{"compound": "Zr2PtNi", "space_group": "Amm2", "system": "-0.75% biaxial strain in the (001) plane", "method": "DFT-PBEsol", "volume [Å³ per atom]": 17.4}
{"compound": "nickel diarsenide", "space_group": "Fm-3m", "system": "[110] axis strained uniaxially by +1%", "method": "DFT-PBEsol", "density of states within about 0.2 eV of the Fermi level [states/eV per atom]": 0.299, "mean Fermi velocity [10⁵ m/s]": 5.499, "energy relative to the unstrained cell [meV/atom]": 0.426, "uniaxial stress, positive in tension [GPa]": 0.826}
{"compound": "Ga2Ni2Sn", "space_group": "P4/mbm", "method": "DFT-PBE", "density [g/cm³]": 8.148, "mean distance to the nearest neighbour [Å]": 2.614, "lattice constant a [Å]": 7.257, "lattice constant c [Å]": 2.907, "mean distance from the Ga site to its 6 nearest neighbours [Å]": 2.574}
{"compound": "Sn3SiO8", "space_group": "Immm", "system": "+1.5% biaxial strain in the (001) plane", "method": "rSCAN", "hole mass (harmonic mean over directions) [m_e]": 1.466}
{"compound": "YScSn", "space_group": "I4/mmm", "method": "DFT-PBE", "density of states within about 0.2 eV of the Fermi level [states/eV per atom]": 1.303, "shear modulus (Hill average) [GPa]": 37.66, "Young's modulus (Hill average) [GPa]": 94.41, "elastic constant C11 [GPa]": 97.35, "elastic constant C12 [GPa]": 50.21, "elastic constant C13 [GPa]": 33.38}
{"compound": "LaIrP", "space_group": "I41md", "system": "(110) in-plane biaxial strain of -1.5%", "method": "DFT (r2SCAN)", "volume [Å³ per atom]": 20.4}
{"compound": "Cs2ZrBr3I3", "space_group": "R3m", "method": "DFT (r2SCAN)", "hole mass (harmonic mean over directions) [m_e]": 0.820}
{"compound": "TiSi", "space_group": "F-43m", "system": "at 12 GPa", "method": "DFT (LDA)", "volume [Å³ per atom]": 19.7}
{"compound": "Li2Zn", "space_group": "P6/mmm", "method": "DFT-PBEsol", "formation energy [eV per atom]": -0.11}
{"compound": "sodium indium double tungstate", "space_group": "P2", "method": "DFT (LDA)", "volume [Å³ per atom]": 11.8, "observed": "NaInW2O8 (P2/c): volume 12.27 Å³/atom (diffraction)"}
{"compound": "cubic LaAlO3", "space_group": "Pm-3m", "system": "+3% uniaxial strain along [110]", "method": "GW (G0W0@PBE)", "calculated smallest direct gap [eV]": 4.569, "observed": "unstrained LaAlO3 (perovskite, R-3c): band gap 5.6 eV"}
{"compound": "BiInSe3", "system": "sheet, +1.5% in-plane biaxial strain", "method": "DFT-PBEsol", "remark": "doubtful", "ionization energy [eV]": 5.81}
{"compound": "BiCrNi2O6", "space_group": "Ama2", "method": "PBE+U", "largest spin moment on one atom [μB]": 1.770}
{"compound": "ZrN", "space_group": "P63/mmc", "system": "started as P63/mmc", "method": "LAK", "remark": "doubtful", "mean Fermi velocity [10⁵ m/s]": 4.506}
{"compound": "YNbO4", "space_group": "P-4m2", "method": "DFT-PBEsol", "lowest optical phonon at the zone centre (negative if imaginary) [cm⁻¹]": -193.5}
{"compound": "Mg3H4Se5", "space_group": "P-3m1", "system": "at 6 GPa", "method": "PET-OMat-S+D3(BJ) (machine-learned potential)", "volume [Å³ per atom]": 15.6}